In the lab, GePtTb (Pnma) shows a volume of 18.98 Å³/atom (diffraction). DFT (PBE) gives GePtTb in Imm2 a cell volume per atom of 19.8 Å^3/atom.

Measurements on Cs3GeTe3 (C2/c) find a volume of 43.44 Å³/atom (diffraction). DFT (PBE) gives Cs3GeTe3 in C2/m a cell volume per atom of 48.7 Å^3/atom.

DFT (PBE) gives AuF8Pb in C2/m a cell volume per atom of 17.3 Å^3/atom.

DFT (r2SCAN) gives MnNaS2 in C2/m a cell volume per atom of 18.7 Å^3/atom.

hybrid DFT (HSE06) gives CsGaO2 in Fd-3m a cell volume per atom of 18.7 Å^3/atom.

r²SCAN+D3 predicts that As5ITe7 in Cm has a cell volume per atom of 30.4 Å^3/atom.

r²SCAN+rVV10 predicts that GeS4SrTl2 in Cc (treated as non-magnetic) has a cell volume per atom of 26.4 Å^3/atom.

r²SCAN+D4 predicts that Br2Cl2O3S2 in P-1 has a cell volume per atom of 24.0 Å^3/atom.

In the lab, BiF6K (P-4c2) shows a volume of 17.33 Å³/atom (diffraction). PBE0 gives BiF6K in R-3 a cell volume per atom of 25.1 Å^3/atom.

r²SCAN+rVV10 predicts that CsMo3Te6 in P-1 has a cell volume per atom of 32.3 Å^3/atom.

hybrid DFT (HSE06) predicts that Ba4In2O11Ti2 in Amm2 has a cell volume per atom of 15.2 Å^3/atom.

r²SCAN+U+rVV10 gives BFeH3O4 in P-1 a cell volume per atom of 8.8 Å^3/atom.

r²SCAN+D4 predicts that Li2(H2PO4)2·H2O in P1 has a cell volume per atom of 9.4 Å^3/atom.

DFT (r2SCAN) predicts that Ac2CuFeO6 in R-3 has a cell volume per atom of 12.2 Å^3/atom.

DFT (r2SCAN) predicts that cubic elpasolite F6LuNaRb2 has a cell volume per atom of 16.8 Å^3/atom.

DFT (r2SCAN) predicts that B2BeO4 in Pm has a cell volume per atom of 7.0 Å^3/atom.